Simulation summary

We ran r²SCAN with HSE06 band edges on Hf vacancy in HfO2 in Pca21 and found that its ZPL (e⁻ capture at q = -3) is 4.10 eV, its Franck–Condon shift for electron capture at charge -3 is 1.57 eV, its mean phonon energy ħω for electron capture at q = -3 is 55 meV, its lower-bound Huang-Rhys factor for capture of an electron by the defect with charge -3 is 28.7, its classical electron capture barrier ΔEb (initial charge -3) is 1.02 eV and its peak photon energy emitted if electron capture by the -3 charge state is radiative is 2.53 eV.

We ran r2SCAN on the (110) face of Ga₂Mg₆N in Fm3̄m, cubic (terminated by a half layer of Mg, with Mg₂Ga₂N beneath) and found that its electron work function is 3.6 eV.

We ran r²SCAN+rVV10 on HfTeS in Aem2, orthorhombic and found that its E_exf is 16.3 meV/Å^2, its per-atom exfoliation energy is 68 meV per atom and its E_exf (lower-energy stacking) is 17.6 meV/Å^2.

When the (101̄1) face of SrBaSeS in R3m, rhombohedral (terminated by a half layer of Se, with Sr beneath, from the bulk band edges) is calculated with HSE06, the electron affinity is 2.9 eV.

We ran r2SCAN on the (111̄) face of Ga₂MgTeO₆ in C2/c, monoclinic (GaO-terminated, with MgO beneath, from the bulk band edges) and found that its E_vac − E_VBM is 6.3 eV.

When the (102̄) face of NbS₃-I in P1̄, triclinic (S-terminated, with a half layer of S, S, S, a half layer of Nb, S, S, S, a half layer of S and S beneath, from the bulk band edges) is calculated with r²SCAN+rVV10, the electron affinity is 4.4 eV.

When the (110) surface of Ta3Si2 in P4/mbm (ending in half a plane of Ta2Si2 over Si) is calculated with r2SCAN, the change in distance of the outermost Si atoms from the slab midplane on relaxation is -0.08 Å and the change in distance of the outermost Ta atoms from the slab midplane on relaxation is -0.36 Å.

We ran HSE06 on a chemically disordered alloy of Hf₀.₆₂₅Cr₀.₃₇₅O₂ in P2₁/c, monoclinic and found that its calculated bandgap is 2.6 eV.

We ran r2SCAN on a dilute P solute in TaRhGe in Pnma (remark: it replaces Ge) and found that its dissolution enthalpy under solute-saturated conditions is -0.06 eV and its volume change of the host lattice is -3.6 Å³ per solute atom.

When the (211) surface of A15 Ta3Au in Pm-3n (ending in Ta over TaAu) is calculated with r2SCAN, the change in distance of the outermost Ta atoms from the slab midplane on relaxation is -0.28 Å.

When boron hopping between interstitial positions in wurtzite BeO in P6₃mc, hexagonal (q = -1) is calculated with HSE06, the E_mig within the (0 0 1) plane is 0.78 eV.

We ran r2SCAN on the Ga–In antisite pair in GaIn₃O₆ in Ia3̄, cubic (charge: 0) and found that its site-exchange energy for two neighboring atoms is -0.02 eV.

When the (100) face of Mn₃Ca₂O₈ in C2/m, monoclinic (Ca-terminated, with 4 O beneath, from the bulk band edges) is calculated with r²SCAN+U, the E_vac − E_VBM is 3.1 eV.

When the (011) surface of Ca2P2Se6 in P21/c (ending in CaSe over Se) is calculated with r2SCAN, the surface energy per unit area is 0.2 J m-2.

When a neutral vacancy on the oxygen sublattice (VO) in InBiBa₄O₈ in Cmmm, orthorhombic (8o, (x, y, z) = (0.25, 0, 0.24), μ_O at the O-rich limit) is calculated with r2SCAN, the formation energy E_f is 2.5 eV.

We ran r2SCAN on the (101) face of BaNO₃Cl in Pnma, orthorhombic (Cl-terminated, with Ba beneath) and found that its surface energy per unit area is 0.4 J m-2.

We ran r²SCAN with HSE06 band edges on a chlorine dopant on an oxygen site (ClO) in CaGeO₃ perovskite in Pnma, orthorhombic (growth environment most conducive to this defect, lattice site 4c (0.49, 0.25, 0.57)) and found that its midgap formation energy is 2.58 eV.

We ran r2SCAN on the (110) face of Pt in Fm3̄m, cubic (terminated by a half layer of Pt, with Pt beneath) and found that its electron work function is 5.5 eV. Experiment gives it a work function of 5.4 eV ((110) face).

We ran HSE06 on the (10-11) surface of ZnCoF6 in R-3 (ending in half a plane of Zn over F, from the bulk band edges) and found that its E_vac − E_VBM is 11.6 eV.

When the complex formed by a hydrogen interstitial defect and an indium dopant on a zinc site (Hᵢ–In_Zn) in sphalerite ZnSe is calculated with HSE06 (remark: shallow levels aren't counted), the highest stable charge state q_max is 2 e and the minimum stable charge is 0 e.

When a neutral Cu vacancy in Sc3Cu2Al in P4/mmm (Cu-rich) is calculated with r2SCAN, the formation energy E_f is 1.1 eV.

We ran r2SCAN on a small electron polaron in tetragonal CdP₂ (remark: no self-trapped carrier was found) and found that its polaron binding energy is 0.00 eV.

We ran r2SCAN on the (100) face of CuPt₂Mn in P4/mmm, tetragonal (PtCu-terminated, with MnPt beneath and, on the other side, MnPt-terminated, with PtCu beneath) and found that its mean E_surf is 2.03 J m-2 and its average isotropic surface stress (positive = tensile) is 1.8 N/m.

We ran DD-RSH-CAM on an antimony dopant on a germanium site (SbGe) in ZnGeAsP in Cc, monoclinic and found that its (0/+) thermodynamic transition level above the valence band edge is 1.43 eV, its (0/+) thermodynamic transition level below the conduction band edge is 0.25 eV, its (-/0) thermodynamic transition level above the valence band edge is 1.57 eV and its (-/0) thermodynamic transition level below the conduction band edge is 0.11 eV.

We ran HSE06 on the complex formed by a vacancy on the silicon sublattice and an aluminum dopant on a silicon site (VSi–AlSi) in 4H-SiC (remark: Al_Si–v_Si(-4) may not be converged; Al_Si–v_Si can rearrange into a lower defect; v_Si(-4) may not be converged; v_Si can rearrange into a lower defect) and found that its binding energy (EF at the CBM, positive means attraction) is -1.18 eV.

When Nb2RhTe6 in C2/m is calculated with r²SCAN+rVV10, the monolayer thickness between outermost atomic centers is 4.22 Å, the bulk layer spacing d is 6.43 Å and the shortest distance between atoms in adjacent layers is 3.53 Å.

When a self-trapped electron in CuBSe2 in Pna21 is calculated with r2SCAN (remark: no self-trapped carrier was found), the polaron binding energy is 0.00 eV.

We ran r²SCAN with HSE06 band edges on a vacancy on the oxygen sublattice (VO) in WCaBa₂O₆ in I4/m, tetragonal (Wyck. 4e, frac. coords [0, 0, 0.27]) (remark: further charges may be stable) and found that its emission FWHM at 300 K for hole capture in charge state +1 is 0.67 eV.

When the complex formed by a vacancy on the oxygen sublattice and a hafnium dopant on a silicon site (VO–HfSi) in α-quartz SiO₂ in P3₂21, trigonal is calculated with r2SCAN, the metastable (0/+) thermodynamic transition level above the valence band edge is 1.78 eV.

We ran r2SCAN on the (110) face of Ag₃PdSc₄ in P4/mmm, tetragonal (Ag3PdSc4-terminated, with Ag3PdSc4 beneath) and found that its electron work function is 3.6 eV.

We ran HSE06 on a selenium antisite on the germanium site (SeGe) in In₂GeSe in I4̄2d, tetragonal (remark: further charges may be stable) and found that its (+/2+) thermodynamic transition level above the valence band edge is 0.48 eV, its (+/2+) thermodynamic transition level below the conduction band edge is 0.01 eV, its (0/+) thermodynamic transition level above the valence band edge is 0.49 eV and its (0/+) thermodynamic transition level below the conduction band edge is 0.00 eV.

When the (101) face of Pt₄Ni in I4/m, tetragonal (terminated by a half layer of Ni, with Pt beneath) is calculated with r2SCAN, the isotropic part of the surface stress tensor (positive for tension) is 1.5 N/m.